- Heusler FeCo2Ge (Fm-3m), +0.8% uniaxial strain along [111]: LDA mean density of states in a window of roughly ±0.2 eV centred on E<sub>F</sub> 1.390 states/eV per atom, mean magnitude of the group velocity on the Fermi surface 1.875 10⁵ m/s, spin polarization ratio near the Fermi energy -70.27 %, largest on-site spin moment 2.668 Bohr magnetons
- LaPdAs (I4<sub>1</sub>md): r2SCAN mean density of states in a window of roughly ±0.2 eV centred on E<sub>F</sub> 0.374 states/eV per atom
- HgPb3Se3Te (R3m), at 6 GPa: GFN1-xTB (tight binding) lowest zone-center optical phonon frequency (negative if imaginary) 22.32 cm-1
- brownmillerite Sr<sub>2</sub>In<sub>2</sub>O<sub>5</sub>, +0.8% uniaxial strain along [100]: r2SCAN cell volume per atom 16 Å³/atom; vs experiment: unstrained Sr2In2O5 (Ima2): volume = 15.46 Å³/atom (diffraction)
- Cd4Zn2Se2Te3S (P1): Stillinger-Weber (force field) Voigt–Reuss–Hill shear modulus 27.32 GPa, isotropic Young's modulus in the Voigt–Reuss–Hill (VRH) scheme 70.40 GPa, largest normal-mode wavenumber at the simulation cell's Brillouin-zone center 396.6 cm-1, Cd<sub>2</sub>ZnSeTe<sub>2</sub>–Cd<sub>2</sub>ZnSeS<sub>2</sub> mixing energy (Cmc21 endmembers as reference) 11.49 meV per atom, ν (Hill average) 0.288, polycrystalline longitudinal sound velocity 4.037 km s⁻¹
- Au<sub>2</sub>Al<sub>2</sub>SSe<sub>3</sub> (C2): r²SCAN+D3(BJ)-ATM effective mass of electrons 0.34 m_e
- Sn<sub>3</sub>GeSi<sub>6</sub> (R3m): r2SCAN unit-cell parameter a 4.102 Å, lattice parameter c 50.49 Å, ρ 4.044 g/cc, nearest-neighbor distance averaged over all atoms 2.453 Å, minimum first-shell coordination distance d<sub>min</sub> of Ge 2.382 Å, maximum first-shell Ge–neighbour separation r<sub>max</sub> 2.568 Å
- LaSr<sub>4</sub> (R-3m): PBEsol cell volume per atom 47 Å³/atom
- HBr phase III (Cmc2<sub>1</sub>): vdW-DF-cx cell volume per atom 22 Å³/atom; vs experiment: volume = 23.36 Å³/atom (diffraction)
- CrFe<sub>4</sub>Pt (F-43m): r²SCAN+rVV10 E<sub>form</sub> 0.1 eV atom⁻¹
- Hf2TeSe4S2 (C2): LDA effective mass of electrons 1.03 m_e
- Pb<sub>2</sub>CdSnS<sub>4</sub> (Pmm2): PET-OMAD-S (machine-learned potential) E<sub>form</sub> -0.5 eV atom⁻¹
- GeSb<sub>2</sub>Se<sub>4</sub> (R-3m), -2.25% uniaxial strain along [0001]: rVV10 cell volume per atom 27 Å³/atom
- ScGaN<sub>2</sub> (R3m): HSE06 calculated band gap E<sub>g</sub> 3.3 eV
- Cu2MoBr6 (R-3): rVV10 cell volume per atom 26 Å³/atom
- Ti<sub>2</sub>WAl<sub>3</sub> (Cmmm): PET-MAD-S 1.6 (machine-learned potential) cell volume per atom 16 Å³/atom